Calculated properties

compound & space group & case & theory & remark & result & measured \\
\hline
BaVO2H & P4/mmm & neutral O interstitial, 30-atom cell, from the pure elements & PBEsol & - & E$_f$ -2.5 eV & - \\
Be$_{17}$Hf$_2$ & #166 & titanium incorporated on the hafnium sublattice (Ti$_{Hf}$), 1 of 4 replaced & rVV10 & - & density of states within about 0.4 eV of the Fermi energy 0.168 states/eV per atom & - \\
CSi$_3$ & #115 & - & r2SCAN & - & unit-cell edge length a 3.450 Å; lattice constant c 9.853 Å; theoretical density 2.726 g cm⁻³; average nearest-neighbour interatomic distance 2.090 Å; average bond length from C to its 4 closest atoms 1.993 Å & - \\
LuLi$_4$Ag & #191 & - & SOGGA & - & density of states within about 0.4 eV of the Fermi energy 0.597 states/eV per atom & - \\
Co$_4$InSe$_8$ & #119 & tellurium incorporated on the selenium sublattice (Te$_{Se}$) (3-fold site), 1 of 16 replaced & rev-vdW-DF2 & - & density of states within about 0.4 eV of the Fermi energy 0.632 states/eV per atom & - \\
CrFePd$_5$Pt & #38 & - & r2SCAN & - & magnetic moment per atom 1.0 μB/atom & - \\
α-gallium(II) telluride & - & - & rVV10 & - & theoretical widest band gap in the vicinity of the Fermi level 0.507 eV; theoretical energy gap between occupied and unoccupied states 0.507 eV & band gap = 1.7 eV (monoclinic) \\
Pd$_5$Sn & #12 & - & OFR2 & doubtful: it includes the strain energy of another functional's geometry & formation energy from the elements -0.3 eV/atom & - \\
Ba3TaSn2O9 & P4/mmm & neutral Ba interstitial, 30-atom cell, from the pure elements & r²SCAN+D3(BJ) & - & E$_f$ 11.0 eV & - \\
Hg7Se3Te4 & Cm & Li substituting for Hg (site 6 of 7), 1 in 21 & WC & - & theoretical energy gap between occupied and unoccupied states 0.000 eV & - \\
rock-salt InP & Fm-3m & S substituting for P, 1 in 16 & LDA & doubtful: it includes the strain energy of another functional's geometry & ΔE$_{sub}$ -1.7 eV & - \\
InGa$_4$AlSb$_6$ & #8 & - & HISS+SOC & - & theoretical band-gap energy 0.8 eV & - \\
BaAuNiSn$_2$ & #129 & (100) face, 9.4 Å thick film & r2SCAN & - & E$_{vac}$ − E$_F$ 3.7 eV & - \\
CaRuBN & #129 & - & HSE06 & - & density of states within about 0.2 eV of the Fermi energy 0.402 states/eV per atom & - \\
W$_5$Mo$_7$ & #10 & neutral interstitial carbon atom (C$_{i}$), supercell of 24 atoms, under tungsten-rich conditions & HSE06 & doubtful: it includes the strain energy of another functional's geometry & E$_f$ 1.6 eV & - \\
Sr$_2$Au & #140 & copper incorporated on the gold sublattice (Cu$_{Au}$), 1 of 8 replaced & BEEF-vdW & - & density of states within about 0.4 eV of the Fermi energy 0.797 states/eV per atom & - \\
ordered In$_{0.625}$Al$_{0.375}$As & #6 & neutral vacant arsenic site (Va$_{As}$) (site 8 of 8), simulation box of 32 atoms & HISS & - & theoretical widest band gap in the vicinity of the Fermi level 0.600 eV; theoretical energy gap between occupied and unoccupied states 0.000 eV & - \\
cubic BZO & #221 & palladium incorporated on the zirconium sublattice (Pd$_{Zr}$), 1 of 8 replaced & HSE06 & - & ΔE$_{sub}$ 10.1 eV & - \\
PbO (lead monoxide) & #186 & 2D sheet, 2 layers thick & rVV10 & - & theoretical lowest direct band-gap energy E$_{dir}$ 2.005 eV & bulk PbO (P4/nmm): smallest direct gap = 2.84 eV (300 K, optical absorption) \\
Pb$_8$Te & #139 & (001) face, 5.0 Å thick film & r²SCAN+SOC & doubtful & density of states within about 0.2 eV of the Fermi energy 0.270 states/eV per atom & - \\
ordered ZrS$_{0.5}$Se$_{1.5}$ & - & phosphorus incorporated on the selenium sublattice (P$_{Se}$) (site 3 of 3) in a sheet, 1 of 18 replaced & r2SCAN & doubtful & E$_{vac}$ − E$_F$ 6.3 eV & - \\
NiSi (nickel monosilicide) & #59 & - & SevenNet-0 (machine-learned potential) & doubtful: it relaxed to a cell whose proportions differ from the given one's by over 8% & mean atomic volume 12 Å^3/atom & NiSi (Pnma): volume = 12.09 Å³/atom (diffraction) \\
Ca2ZnGa6 & C2/m & (110) surface, 15.1 Å film & HSE06 & - & density of states within about 0.2 eV of the Fermi energy 0.289 states/eV per atom & - \\
LiTl$_2$GaF$_6$ & #164 & (11$\bar{2}$0) face, 5.9 Å thick film & r2SCAN & - & theoretical lowest direct band-gap energy E$_{dir}$ 5.265 eV & - \\
Bi$_2$Sb$_4$S$_3$Te$_6$ & #8 & 2D sheet, 2 layers thick & PBEsol+D3(BJ) & - & ionisation energy 5.0 eV & - \\
HgGeF6 & R-3 & Ag substituting for Hg, 1 in 4 & r²SCAN+D3(BJ)-ATM & - & net spin magnetization integrated over the cell 1 μ_B; maximum local spin moment 0.636 μ_B & - \\
CrCo$_2$Ge Heusler alloy & - & (110) face, 4.0 Å thick film & HSE06 & doubtful & E$_{vac}$ − E$_F$ 4.5 eV & - \\
ScSe & P63/mmc & - & PBEsol & - & mean atomic volume 20 Å^3/atom & ScSe (Fm-3m): volume = 20.09 Å³/atom (diffraction) \\
Li$_4$UO$_5$ & #87 & hydrogen incorporated on the oxygen sublattice (H$_{O}$) (next to 5 Li and 1 U), 1 of 20 replaced & PBEsol & - & net spin magnetization integrated over the cell 1 μ_B; maximum local spin moment 0.374 μ_B & - \\
RbKCa2Sb2 & P4mm & Ba substituting for Rb, 1 in 4 & BLYP & doubtful & net spin magnetization integrated over the cell 0.333 μ_B; maximum local spin moment 0.015 μ_B & - \\
RbNiC$_2$N$_2$Cl & #139 & - & DD-PBE0 & - & theoretical widest band gap in the vicinity of the Fermi level 4.184 eV; theoretical energy gap between occupied and unoccupied states 4.184 eV; maximum local spin moment 1.667 μ_B & - \\
LaYPd$_2$ & #123 & nickel incorporated on the palladium sublattice (Ni$_{Pd}$), 1 of 16 replaced & HSE06 & doubtful: it includes the strain energy of another functional's geometry & ΔE$_{sub}$ 1.4 eV & - \\